Crystal; Space group; System; Theory; Remark; Result; expt.
Ge7C; P3m1, no. 156; -; PET-OMAD-S (machine-learned potential); -; formation enthalpy 0.32 eV atom⁻¹; -
KNiP3O9; R3, no. 146; -; DFT-HSE06; -; net spin moment 0.14 μ_B/atom; -
rutile TiO2; P4_2/mnm, no. 136; -; PBE+U; doubtful: it includes the strain energy of another functional's geometry; total energy with respect to the Pnma structure -21.78 meV atom⁻¹; -
B1 BaS; -; -; PET-OMat-S+D3(BJ) (machine-learned potential); -; compression modulus 43 GPa; bulk modulus 55.1 GPa (high-pressure X-ray diffraction)
PdPtSe4O10; P-1, no. 2; -; rVV10; -; cell volume per atom 14.8 Å³/atom; -
BiSbSe3; -; sheet, +1% uniaxial strain along a shortest lattice vector; r2SCAN+D3(BJ); doubtful; ionisation energy 5.92 eV; -
W2MoCrN4; P-3m1, no. 164; -; SevenNet-0 (machine-learned potential); -; formation enthalpy -0.40 eV atom⁻¹; -
PtPdSe2S2; -; two-dimensional structure, uniaxial Δa/a0 = +1%, with a the shortest lattice vector; DFT-PBE; doubtful; electron affinity (EA) 4.46 eV; -
CdF2; Pnma, no. 62; same cell size and shape as CaF2; DFT-PBE; -; static relative permittivity 14.7; unstrained CdF2 (Fm-3m): static permittivity 8.33 (300 K, at 0.1-10 MHz)
GeSi2; P3m1, no. 156; -2.4% equibiaxial strain in (11-20), other strain components zero; DFT-HSE06; -; computed band-gap energy 0.78 eV; -
MgZnO2; R-3m, no. 166; -; rigid-ion Morse (force field); -; total energy with respect to the Pmc21 structure -94.60 meV atom⁻¹; -
Cr3Ga9C5; Amm2; -; DFT-PBE; -; highest spin moment of any atom 1.740 μB; -
Sn4S5Se3; R3m; +1.6% biaxial strain in the (0001) plane; DFT (LDA); -; lattice strain Δd/d0 of the (0001) planes -0.746 %; -
Li2PbSn; P4/mmm; +3% uniaxial strain along [110]; DFT-r2SCAN; -; computed band-gap energy 0.00 eV; -
Pb2NbSnO6; P4/mmm, no. 123; -; SevenNet-0 (machine-learned potential); -; lowest zone-center optical phonon frequency (negative if imaginary) -100.1 cm-1; -
MgSiO3; Cm; -; MACE-MPA-0 (machine-learned potential); -; "Voigt–Reuss–Hill shear modulus 32.81 GPa; isotropic Young's modulus in the Voigt–Reuss–Hill (VRH) scheme 86.71 GPa; Poisson's ratio from the Hill-averaged bulk and shear moduli 0.321; longitudinal sound velocity vl (polycrystalline) 6.388 km/s; shear sound speed (polycrystalline) 3.279 km/s; Debye temperature from elastic constants 492.8 K"; "MgSiO3 (Pnma): longitudinal speed of sound 11.03 km/s (isotropic average of Brillouin elastic constants); MgSiO3 (enstatite, Pbca): Poisson's ratio 0.22, Debye temperature 734 K (298 K, from elastic constants); MgSiO3 (perovskite (GdFeO3 type), Pnma): shear modulus 184.2 GPa (Hill average); MgSiO3 (perovskite, Pnma): transverse speed of sound 6.58 km/s (298 K); MgSiO3 (phase not stated): Young's modulus 90 GPa (ceramic)"